When InCoNi (P63/mmc, no. 194) (fixed NiAuIn cell) is calculated with PBE, the density of states within about 0.2 eV of the Fermi level is 1.550 states/eV per atom, the spin polarisation near the Fermi level is -64.43 % and the largest spin moment on one atom is 1.444 μB.
When GaAl2N3 (Cm) (+2% uniaxial strain along [100]) is calculated with PBE, the energy relative to the unstrained cell is 3.782 meV/atom and the uniaxial stress, positive in tension is 5.597 GPa.
When zirconium monosulfide (P63/mmc, no. 194) is calculated with r2SCAN (remark: doubtful), the density of states within about 0.2 eV of the Fermi level is 0.350 states/eV per atom and the mean Fermi velocity is 4.522 10⁵ m/s.
When K2Te (Fm-3m) is calculated with PET-OMAD-S (machine-learned potential), the volume is 44 Å³/atom. As measured, K2Te (Fm-3m) has a volume of 45.15 Å³/atom (diffraction).
We ran PBE on Ti2CoCu (P4/mmm) and found that its magnetic moment is 0.1 μB/atom.
When Si5CGe4 (Imm2, no. 44) ((001)-plane biaxial strain: +1.5%) is calculated with r²SCAN+rVV10, the energy relative to the unstrained cell is 4.716 meV/atom and the mean in-plane stress, positive in tension is 2.668 GPa.
We ran PET-OMAD-S (machine-learned potential) on AlGa3O6 (Cm, no. 8) and found that its volume is 10 Å³/atom.
We ran PW91 on NaLiNb2Se6 (R32) (at 6 GPa) (remark: doubtful) and found that its density of states within about 0.2 eV of the Fermi level is 0.186 states/eV per atom.
When lautite (CuAsS) (+2% biaxial strain parallel to (001), zero out-of-plane strain) is calculated with PET-OMAD-S (machine-learned potential), the energy relative to the unstrained cell is 7.195 meV/atom and the mean in-plane stress, positive in tension is 2.926 GPa.
We ran HSE06 on Ta2NaKS6 (P4/mmm, no. 123) and found that its calculated band gap is 0.0 eV.
When lithium osmate (R-3c, no. 167) ((10-10)-plane biaxial strain: -1.5%) is calculated with PBE, the density of states within about 0.2 eV of the Fermi level is 0.507 states/eV per atom, the energy relative to the unstrained cell is 3.735 meV/atom and the mean in-plane stress, positive in tension is -4.113 GPa.
We ran PBE on MoTiN2 (P-6m2, no. 187) (external pressure of 6 GPa) and found that its lattice constant a is 2.850 Å, its lattice constant c is 5.550 Å, its density is 7.311 g/cm³, its mean distance to the nearest neighbour is 2.144 Å, its shortest distance from Mo to its first shell of neighbours is 2.136 Å and its longest distance from Mo to its first shell of neighbours is 2.136 Å.
When InBNSb (P3m1, no. 156) (+2.4% biaxial strain parallel to (0001), zero out-of-plane strain) is calculated with r²SCAN+SOC, the density of states within about 0.2 eV of the Fermi level is 0.120 states/eV per atom.
When Pd3Co3Mn2 (P-4m2, no. 115) is calculated with PBE, the density of states within about 0.2 eV of the Fermi level is 1.085 states/eV per atom, the spin polarisation near the Fermi level is -42.73 % and the largest spin moment on one atom is 3.748 μB.
When WC-type niobium(III) nitride is calculated with optB88-vdW (remark: without LO-TO splitting), the highest zone-center phonon is 508 cm-1.
We ran MACE-MPA-0+D3(BJ) (machine-learned potential) on Zn3Cs2N2S (P6/mmm, no. 191) and found that its volume is 28 Å³/atom.
We ran rev-vdW-DF2 on an atomically thin sheet of molybdenum(IV) sulfide (in-plane εxx = εyy = +1.5%) and found that its electron affinity is 4.5 eV.
We ran r2SCAN on MnCdSSe (R3m, no. 160) ((0001)-plane biaxial strain: +2%) and found that its magnetic moment is 0.0 μB/atom.
When tetragonal ZrOS (P4/nmm) is calculated with PBE, the lowest optical phonon at the zone centre (negative if imaginary) is 160.6 cm⁻¹.
When Cu2NCl (C2) is calculated with r2SCAN, the density of states within about 0.2 eV of the Fermi level is 0.412 states/eV per atom and the mean Fermi velocity is 3.716 10⁵ m/s.
When PbBi2Ca (P4/mmm, no. 123) (+1% strain along [100], no Poisson relaxation) is calculated with LDA, the density of states within about 0.2 eV of the Fermi level is 0.584 states/eV per atom, the mean Fermi velocity is 6.834 10⁵ m/s, the energy relative to the unstrained cell is 0.429 meV/atom and the uniaxial stress, positive in tension is 0.572 GPa.
We ran r2SCAN on niobium disilicide (Cmcm, no. 63) and found that its density of states within about 0.2 eV of the Fermi level is 0.379 states/eV per atom.
When InScN2 (P4/mmm, no. 123) is calculated with HSEsol, the calculated smallest direct gap is 1.700 eV.
We ran r2SCAN on GaAgSeS (I212121, no. 24) and found that its volume is 23 Å³/atom.